crystal & symmetry & method & volume per atom [Å^3/atom] & observed \\
\hline
HfOs2Si & Fm-3m & DFT-r2SCAN & 14.8 & - \\
GaMoSbSe5 & P1 & r²SCAN+rVV10 & 25.6 & - \\
HfN5NiY3 & C2/m & DFT-r2SCAN & 12.8 & - \\
Ga2GeN4Sr & Pca21 & DFT-r2SCAN & 13.1 & - \\
C2Cr2GeMn4Si & Amm2 & DFT-r2SCAN & 11.7 & - \\
B4TaV4 & I4/mmm & DFT-r2SCAN & 10.3 & - \\
As3Sc3Sr & P4/mmm & DFT-r2SCAN & 24.9 & - \\
magnesium telluride & Pm-3n & r²SCAN+rVV10 & 41.4 & MgTe (P63mc): volume = 32.42 Å³/atom (diffraction) \\
CoWBO6 & P4/nnc & r²SCAN+U & 12.5 & - \\
Fe3Ru4Sc8 & Pm-3m & DFT-PBEsol & 16.4 & - \\
Pt2CrTiO6 & P31m & r²SCAN+U & 10.9 & - \\
Ti2NbSn & P42/mmc & DFT-r2SCAN & 18.3 & - \\
Ni3SiTi2 & P63/mmc & DFT-r2SCAN & 12.4 & - \\
Bi2MoO6 & Cmce & DFT-r2SCAN & 13.4 & Bi2MoO6 (Pca21): volume = 13.59 Å³/atom (diffraction) \\
BiO6V3 & C2/m & r²SCAN+U+rVV10 & 12.5 & - \\
AlO5ScTi & Cmc21 & DFT-r2SCAN & 11.3 & - \\